First-principles data

Mn2Fe5AuN7 (R3m) by r2SCAN (remark: the magnetic order is undecided) → maximum on-site magnetic moment 3.16 μB, μ_0M_s 0.70 T, magnitude of the spin polarisation of the Fermi-level density of states 12 %, energy of the lowest non-ferromagnetic order relative to the ferromagnetic state -0.6 meV per magnetic atom
BiRuS (P2₁/c) by G0W0 with spin-orbit coupling → computed band gap 0.64 eV
Al₂Te₃ (aluminum telluride) (Cc) by HSE06 → computed minimum direct energy gap 2.27 eV, computed band-gap energy (incl. SOC) 1.99 eV [experiment: Al2Te3 (hexagonal, P63mc): band gap 2.2 eV, band gap 2.3 eV]
Rb₂Ta₂WTeO₁₂ (C2/m) by HSE06 → average volume per atom 15.2 Å³/atom
Rb₄La₄Ta₆ReSbO₂₈ (Cm), (001) facet by r2SCAN (remark: may be polar) → surface energy σ 0.92 J/m2
Mg2FeRu3Os2Si8 (P-1) by r2SCAN+rVV10 (remark: the magnetic order is undecided) → maximum on-site magnetic moment 0.43 μB, μ_0M_s 0.00 T, energy of the lowest non-ferromagnetic order relative to the ferromagnetic state -1 meV per magnetic atom
2H-tungsten disulfide by r2SCAN+rVV10 → net magnetic moment μ 0.00 μB per atom
RbLa₃Hf₄Sb₂Te₂O₂₄ (P1) by HSE06 → computed band gap 4.70 eV
NaTa₁₂Nb₄W₅TeSe (P4/nmm) by r2SCAN → average volume per atom 18.2 Å³/atom
Pd₆PtAu₂Hg₉ (Cmmm), (110) facet by r2SCAN → surface energy σ 0.76 J/m2
CaZn(CO3)2 (Pmna) by PBEsol ΔSCF, scaled to measurement → estimated lowest 4f→5d absorption energy of Ce³⁺ 3.26 eV
CrZrNb₁₀Te₁₆ (Pm) by r2SCAN → heat of formation -0.56 eV per atom
AlCrV₂O₆ (R3), ion: Cu, by: interstitial, directions: 1 by HSE06 (on a learned potential's structures, which DFT didn't relax again where its forces were small, with any size correction from that potential's own relaxations, and in HSE06's lattice) → HSE06 diffusion barrier for interstitial copper along the most favourable path 2.54 eV
AsTe2 (C2), interstitial H by r2SCAN+rVV10, against HSE06's band edges → formation energy of interstitial H⁺ with the Fermi level at the valence band maximum 1.21 eV
Ni₂Te₃ (R3̄c) by r2SCAN → ρ_calc 7.70 g/cm3, ΔE vs. competing phases 56 meV/atom, E_coh per atom 3.39 eV per atom, D(EF) 0.56 per eV per atom [experiment: NiTe1.5 (alloy): density 7.87 g/cm³ (powder, X-ray density)]
Li₂MgGeSe₄ (I4̄2m) by r2SCAN → heat of formation -1.05 eV per atom
Sc₅Se₅S₃ (P2₁), (001) facet by r2SCAN (remark: on (001), with the saddle 0.51 eV below the gas) → r²SCAN barrier height Eb for dissociative chemisorption of gaseous H₂O 0.00 eV
Ir₂Nb₄N₃ (R3m), (0001) facet, slab: large by r2SCAN → energy of fluorine adsorption with the regularized-restored SCAN (r²SCAN) functional 0.15 eV
Mg₅Sn₂Se₃I₈ (P3̄m1) by r2SCAN+rVV10 → heat of formation -1.06 eV per atom
MgCrO₄ (magnesium chromate) (R3̄c) by r2SCAN → average volume per atom 13.7 Å³/atom [experiment: MgCrO4 (Cmcm): volume 11.78 Å³/atom (diffraction)]
Y₆Al₃O (Cmc2₁) by r2SCAN → maximum on-site magnetic moment 0.07 μB, μ_0M_s 0.03 T, magnitude of the spin polarisation of the Fermi-level density of states 9 %
BaZrP2 (Pmmn) by r2SCAN → bulk modulus B0 53 GPa
YOsAl₂ (Cmcm), (010) facet by RPBE → non-dissociative N₂ adsorption energy with the RPBE functional -0.56 eV
LiY2CuSe4 (Pmc21), (010) surface by r2SCAN → surface energy σ 0.40 J/m2
Sc4ZrC4 (I4/m) by r2SCAN → ρ_calc 4.06 g/cm3, ΔE vs. competing phases 180 meV/atom, E_coh per atom 6.35 eV per atom, D(EF) 0.61 per eV per atom
Sc3Ti13C8 (Pm-3m) by r2SCAN → bulk modulus B0 149 GPa
NaYSiO₄ (sodium yttrium orthosilicate) (Pnma) by HSE06 → net magnetic moment μ 0.00 μB per atom
BaCu₂SiTe₂Se₂ (P3₁21) by r2SCAN+rVV10 → computed band gap 1.32 eV
V3O7 (Pmma) by r2SCAN → heat of formation -2.46 eV per atom [experiment: V3O7 (C2/c): formation enthalpy -2327.9 kJ/mol (298 K)]
LiInSiTe4 (P2221) by r2SCAN+rVV10 → bulk modulus B0 24 GPa
GaAlTe₃ (Cc) by r2SCAN+rVV10 → heat of formation -0.45 eV per atom
Sc₃TaN₄ (Cmmm), (201) facet by r2SCAN → r2SCAN molecular adsorption energy of NH₃ -0.71 eV